GW (G0W0@PBEsol) gives CaAlBSnO6 (R3) a computed energy band gap of 5.25 eV.
PBE+D3(BJ) gives a neutral vacant sulfur site in trigonal Al₄TeSe₂S (P3m1) (32-atom supercell, elemental reference states) a formation energy of 4.14 eV.
PBEsol gives monoclinic ScCu₃In₂O₆ (C2/m) a lattice constant a of 5.680 Å, a cell parameter along the b axis of 9.841 Å and a cell length c of 6.022 Å.
r2SCAN predicts that monoclinic Ni₅Pd₃Ag₂Cu₂In₄ (Cm) has a density of states N(E) averaged over approximately E_F ± 0.4 eV of 0.525 states/eV per atom and an excess enthalpy over a mechanical mixture of Pm Ni₄AgCuIn₂ and Pm Pd₄AgCuIn₂ of 15.25 meV per atom.
PBEsol gives a phosphorus dopant on a selenium site (site 3 of 5) in triclinic TeSe₅ (P1) (1-in-25 replacement) a lattice constant a of 4.125 Å, a cell parameter along the b axis of 6.543 Å, a cell length c of 6.617 Å and a relative variation of the volume per atom of -1.812 %.
PBEsol predicts that a wurtzite gallium antimonide(101̄0) slab (11.4 Å thick) has an electron affinity χ of 4.10 eV. In the lab, GaSb (F-43m) shows an electron affinity of 4.06 eV (approximate value).
PBE+D3(BJ) predicts that a sheet of WReSe4 (P-1) (1 layer) has a cleavage energy E_cl of 0.51 J/m^2.
rVV10 gives neutral sulfur on the antimony site in rhombohedral MnSbS₃ (R3̄) (supercell size: 30 atoms) a mean outward displacement of first-shell atoms from the defect site of -0.179 Å and a max. displacement of host atoms of 0.187 Å.
PBE gives Ba substituting for Rb in RbNaH2O2 (Pm) (1 in 6) a substitutional energy of -1.42 eV.
PBEsol predicts that a tetragonal CoNi₂Si₆(1 0 0) slab (I4/mmm) (7.6 Å thick) (remark: doubtful: it includes the strain energy of another functional's geometry) has a γ_surf of 1.75 J/m^2.
MACE-MPA-0+D3(BJ) (machine-learned potential) gives rhombohedral Al₅P₂As₃ (R3m) a lowest optical-branch frequency at the BZ center (negative for an imaginary mode) of 55.61 cm-1.
r2SCAN gives a germanium dopant on a gallium site in cubic Li₂AuGa (F4̄3m) (1-in-8 replacement) a substitutional energy of 0.09 eV.
r2SCAN+rVV10 predicts that a two-dimensional (2D) nanosheet of hexagonal WPI (P6₃mc) (2-layer-thick film) has a computed energy band gap of 0.00 eV.
r2SCAN gives fluorite CdF2 (Fm-3m) a cell volume per atom of 13.1 Å3/atom. When it is measured, the volume is 13.03 Å³/atom (diffraction).
WC gives a neutral vacant germanium site (site 2 of 3) in monoclinic Ge₃Si₃N₈ (Pm) (42-atom supercell, elemental reference states) (remark: doubtful: it includes the strain energy of another functional's geometry) a formation energy of 8.59 eV.
PBEsol predicts that a lead dopant on a silver site in cubic Cs₂AgBiF₆ (Fm3̄m) (1-in-4 replacement) (remark: doubtful) has a total spin magnetic moment of the cell of 0.246 μ_B and a largest atomic spin magnetic moment of 0.024 μ_B.